Calculated properties

CdZn3S4 (space group P-43m), interstitial Co / r2SCAN, against HSE06's band edges / donor depth below Ec 0.35 eV / depth of the deepest CTL from the closest band edge 1.14 eV
Sr₃In₁₁ (space group Immm) / r2SCAN+rVV10 / mass per unit volume 6.50 g/cm^3 / formation energy ΔEcp relative to the most competing phases 3 meV atom⁻¹ / cohesive energy Ec 2.92 eV per atom / total density of states (TDOS) at EF 0.35 per eV per atom
TlCu₂O₂ (space group Imma), (110)-oriented surface / r2SCAN meta-GGA / Ead of Cl using r²SCAN -0.59 eV
SrPt₂As₂ (space group P2₁/c), (102̄)-oriented surface / r2SCAN+rVV10 / surface energy 0.91 J/m^2
MgNbO₄ (space group P1̄) / HSE06 hybrid DFT / theoretical band-gap energy 4.63 eV
Ni₄Rh₃ (space group I4/mmm) / r2SCAN meta-GGA / net magnetization 0.86 Bohr magnetons per atom
CrAl₇ (space group Fm3̄m) / r2SCAN, from the Fermi surface / direction-averaged plasma frequency 6.49 eV
Ca₂(CN₂)F₂ (space group P3̄m1) / HSE06 hybrid DFT / net magnetization 0.00 Bohr magnetons per atom
Hg₂Cd₂ZnTe₅ (space group C2) / r2SCAN+rVV10 / mass per unit volume 6.65 g/cm^3 / formation energy ΔEcp relative to the most competing phases 5 meV atom⁻¹ / cohesive energy Ec 2.21 eV per atom
Nb2Mo2C3 (space group C2/m) / r2SCAN meta-GGA / bulk modulus B0 228 GPa
Ga2BiSb (space group I-42d) / r2SCAN+rVV10 / surface energy γ of the lowest-energy face in its most stable termination 0.54 J/m^2
Ti₄TaIr (space group C2/m), (010)-oriented surface / PET-MAD, on structures that it relaxed and DFT didn't (remark: on (010), nearest to Ti) / MLIP activation barrier Ea for dissociation of adsorbed H₂O at MLIP-optimized geometries 0.05 eV / MLIP transition-state energy for H₂O dissociation on MLIP-relaxed structures -0.861 eV
Pb₂MgWO₆ (PMW) (space group Fm3̄m) / HSE06 hybrid DFT / theoretical smallest direct gap 3.84 eV / mass per unit volume 9.44 g/cm^3 / formation energy ΔEcp relative to the most competing phases 44 meV atom⁻¹ [expt.: Pb2MgWO6 (C2221): density 9190 kg/m³]
tetragonal strontium nickel molybdate / r2SCAN+U / mass per unit volume 5.80 g/cm^3 / formation energy ΔEcp relative to the most competing phases -21 meV atom⁻¹
Ba₃In₂O₆ (space group I4/mmm) / a calculation of effective masses (r2SCAN on HSE06's structure, without spin-orbit coupling) / energy separation between the CBM and the opposite-spin conduction band edge 0.00 eV / interband spacing to the next-higher band at the electron band edge 1.62 eV / minimum splitting between the top two valence bands near the VBM 0.01 eV / minimum eigenvalue of the hole effective-mass tensor 0.68 mₑ / splitting between the spin-up and spin-down valence band maxima 0.00 eV / energy separation to the next band at the valence band maximum 0.03 eV
NaSn₃Se₆ (space group P2₁/m) / r2SCAN meta-GGA / net magnetization 0.00 Bohr magnetons per atom
V₄Al₂CN (space group P3̄m1), (0001)-oriented surface / RPA, on RPBE's structures / adsorption energy of CO in the random phase approximation -2.08 eV
SrMg₅ (space group P6₃/mmc) / r2SCAN meta-GGA / net magnetization 0.00 Bohr magnetons per atom
cubic spinel zinc indate / r2SCAN meta-GGA / theoretical smallest direct gap 1.93 eV
ZnAu₂SnTe₃S (space group Cm) / r2SCAN+rVV10 / E_f -0.16 eV per atom
Rb₂AgAsS₄ (space group P1̄) / an optimally tuned hybrid (PBE-based, with a spin-orbit correction) / theoretical difference between the minimum direct gap and the fundamental gap with the optimally tuned hybrid functional 0.05 eV
B1 zirconium(III) nitride, spin-paired calculation / r2SCAN meta-GGA / E_f -1.94 eV per atom [expt.: ZrN (Fm-3m): formation enthalpy -367.8 kJ/mol (powder, combustion calorimetry)]
Y₃U₂Ru₄ (space group C2/m) / r2SCAN meta-GGA / mean atomic volume 19.7 Å^3/atom
LiBa₁₆Cu₁₅O₂₄ (space group Cm), spin-paired calculation / r2SCANh / mass per unit volume 5.00 g/cm^3
Ni₃ZnB₂ (space group C2/m), (001)-oriented surface / r2SCAN meta-GGA / non-dissociative H₂S adsorption energy with the r2SCAN functional -0.49 eV
CsBiO₂ (space group C2/c), (010)-oriented surface / r2SCAN meta-GGA / valence band maximum below the vacuum level 3.71 eV
BaSrPrNbO6 (space group P21) / r2SCAN+rVV10 / mean atomic volume 15.4 Å^3/atom
Mn₃Co₃Ga₂ (space group Pmmm) / r2SCAN meta-GGA (remark: the magnetic order is undecided) / net magnetization 1.92 Bohr magnetons per atom
KMgAsO₄ (space group Pc) / r2SCAN meta-GGA / mass per unit volume 3.00 g/cm^3 / formation energy ΔEcp relative to the most competing phases 37 meV atom⁻¹ / cohesive energy Ec 4.52 eV per atom
Ba2Cu2CoO2S2 (space group I4/mmm) / r2SCAN meta-GGA / mass per unit volume 5.95 g/cm^3 / formation energy ΔEcp relative to the most competing phases 90 meV atom⁻¹ / cohesive energy Ec 4.67 eV per atom
Bi₄O₄Se₃ (space group Cm) / r2SCAN+rVV10 / net magnetization 0.00 Bohr magnetons per atom
chalcopyrite magnesium germanium diarsenide, (110)-oriented surface / r2SCAN meta-GGA / non-dissociative H₂ adsorption energy with the r2SCAN functional -0.12 eV